[rVV10] TeAsI (C2/m), Sb substituting for As, 1 in 12: substitution energy E_sub = -0.30 eV
[HSE06 hybrid DFT] As1 Ga1 In1 P1 (Pmm2, orthorhombic), (010) surface, 14.2 Å thick: specific surface energy = 0.64 J/m2
[DFT (PBEsol)] fcc Pd, (111) surface, 8.9 Å thick: work function φ = 5.45 eV [experiment: work function 5.55 eV ((111) face)]
[DFT (PBEsol)] Ba2 Cu1 O4 (I4/mmm, tetragonal): average DOS within approximately ±0.4 eV of the Fermi level = 0.643 states/eV per atom
[DFT (PBEsol)] La2 P1 Sb2 Sc2 (I4/mmm, tetragonal), (100) surface, 7.2 Å thick: average DOS within approximately ±0.2 eV of the Fermi level = 1.225 states/eV per atom
[r2SCAN meta-GGA] Pd1 Rh3 (P4/mmm, tetragonal), (110) surface, 5.7 Å thick: average DOS within approximately ±0.2 eV of the Fermi level = 1.693 states/eV per atom
[PET-MAD-S 1.6 (machine-learned potential)] Au4 Li1 Pd2 (Immm, orthorhombic): polycrystalline transverse sound velocity = 1.400 km/s, θD^el = 185.9 K
[r2SCAN+D3(BJ)] tetragonal H4NBr: hole effective mass (harmonic mean over directions) = 2.599 m_e
[TM] Hf5Ti2C3N4 (R3m), Ge substituting for C (next to 3 Hf and 3 Ti), 16.7% Ge (remark: doubtful: the average over energy may be far from the value at the Fermi level itself, and can even change the other way): average DOS within approximately ±0.4 eV of the Fermi level = 0.314 states/eV per atom
[r2SCAN+SOC] Ca3 Pt4 Zn7 (P-1, triclinic), aluminum-on-zinc substitution (AlZn) (next to 3 Pt and 5 Zn), sublattice concentration 1/14 (remark: doubtful: it includes the strain energy of another functional's geometry): substitution energy E_sub = -0.54 eV
[r2SCAN meta-GGA] Hf3 Rh2 Zr1 (P4mm, tetragonal), tantalum-on-hafnium substitution (TaHf) (next to 5 Hf, 4 Rh and 4 Zr), sublattice concentration 1/12: a = 3.252 Å, cell length c = 10.56 Å, average bond length at the dopant site (13 nearest neighbors) = 3.040 Å, relative variation of the volume per atom = -0.793 %
[HSE12s] Ag1 Au2 Zn1 (P4/mmm, tetragonal), (110) surface, 4.2 Å thick (remark: doubtful): average DOS within approximately ±0.2 eV of the Fermi level = 0.199 states/eV per atom
[HISS] Ge2 Si1 (C2, monoclinic), (100) surface, slab thickness 8.3 Å, H-passivated: calculated band gap = 2.63 eV
[PET-OMat-S (machine-learned potential)] Cr1 Pd14 Te1 (P4/mmm, tetragonal), neutral chromium-on-palladium antisite (CrPd) (site 2 of 5), 32-atom supercell, referenced to the pure elements: defect formation energy = -0.03 eV
[r2SCAN+SOC] W7Mo5 (Cmmm), neutral W vacancy (site 1 of 3), 24-atom cell: average DOS within approximately ±0.4 eV of the Fermi level = 0.522 states/eV per atom
[DFT (PBEsol)] Co1 Sb1 Th1 (F-43m, cubic), nickel-on-cobalt substitution (NiCo), sublattice concentration 1/8: substitution energy E_sub = -0.04 eV
[LDA+U] F2 O1 V1 (Imm2, orthorhombic), nanosheet, number of layers: 3: largest single-site spin moment (m_max) = 1.064 μ_B
[r2SCAN meta-GGA] Sb3 Ti5 (I4/mcm, tetragonal), (101) surface, 4.8 Å thick: average DOS within approximately ±0.2 eV of the Fermi level = 1.035 states/eV per atom
[HSE06 hybrid DFT] Cs1 S3 Sn1, (110)-cut slab, approximately 7 Å thick: E_vac − E_VBM = 5.75 eV
[HSE06 hybrid DFT] scheelite-type ZrGeO4, platinum-on-zirconium substitution (PtZr), sublattice concentration 1/4: a = 4.833 Å, cell length c = 10.74 Å, average bond length at the dopant site (8 nearest neighbors) = 2.253 Å, relative variation of the volume per atom = 0.544 %
[HSE06 hybrid DFT] Al3 Fe4, (001)-cut slab, roughly 10 Å in thickness, a {100} face of the cubic parent, outermost aluminum substituted with gallium: calculated band gap = 0.00 eV
[r2SCAN meta-GGA] Ni7 Pt1 Sn8 (P-3m1, trigonal): average DOS within approximately ±0.4 eV of the Fermi level = 0.439 states/eV per atom, excess enthalpy over a mechanical mixture of P63/mmc PtSn and P63/mmc NiSn = 0.072 meV per atom
[DFT (PBEsol)] Al1 As5 Ga2 In2 (I-4m2, tetragonal), lead-on-indium substitution (PbIn), sublattice concentration 1/6 (remark: doubtful: it relaxed to a cell whose proportions differ from the given one's by over 8%): substitution energy E_sub = 1.34 eV
[PET-OMat-S (machine-learned potential)] Cd2 Li2 P1 Sb1 (R3m, rhombohedral), neutral native cadmium interstitial (Cd_{i}), 24-atom supercell, referenced to the pure elements: defect formation energy = 1.70 eV
[r2SCAN+D3(BJ)] HfZrSe3Te (Pm), neutral Te vacancy (next to 2 Hf and 1 Zr), 24-atom cell: average outward breathing displacement of the defect's nearest neighbours = 0.032 Å, greatest distance moved by any host atom = 0.070 Å
[DFT (PBEsol)] Al2 Cu1 O4 (I4_1/amd, tetragonal), carbon-on-aluminum substitution (CAl), sublattice concentration 1/8: a = 5.736 Å, cell length c = 8.301 Å, average bond length at the dopant site (6 nearest neighbors) = 1.951 Å, relative variation of the volume per atom = 3.463 %
[r2SCAN+rVV10] Cd3 Hg1 Se1 Te3 (P1, triclinic): calculated largest gap near EF = 0.404 eV, calculated ε(lowest unoccupied) − ε(highest occupied) = 0.404 eV
[HSE06 hybrid DFT] Cd1 Ge1 Na2 O4 (I-4, tetragonal): electron band mass = 0.38 m_e
[HSE06 hybrid DFT] ZnAs4 (P21/c): calculated band gap = 0.00 eV
[r2SCAN+D3(BJ)-ATM] Cd6 S5 Se1 (R3, rhombohedral), neutral selenium-on-sulfur antisite (SeS) (site 1 of 3), 24-site supercell: calculated largest gap near EF = 1.531 eV, calculated ε(lowest unoccupied) − ε(highest occupied) = 1.531 eV
[r2SCAN+D3(BJ)] Cu3 La1 S3 (R-3, rhombohedral), titanium-on-lanthanum substitution (TiLa), sublattice concentration 1/4: net spin magnetization integrated over the cell = 1 μ_B, largest single-site spin moment (m_max) = 0.950 μ_B
[r2SCAN meta-GGA] Co1 Fe1 Si1 (P-62m, hexagonal), rhodium-on-cobalt substitution (RhCo), sublattice concentration 1/9: a = 5.969 Å, cell length c = 3.387 Å, average bond length at the dopant site (4 nearest neighbors) = 2.325 Å, relative variation of the volume per atom = 1.834 %